Calculations on PtS2 (P-3m1) with DFT-LDA (remark: without LO-TO splitting) yield an ω_max(Γ) of 353 cm-1. In the lab, PtS2 (P-3m1) shows a highest zone-centre phonon of 343 cm⁻¹ (film, Raman).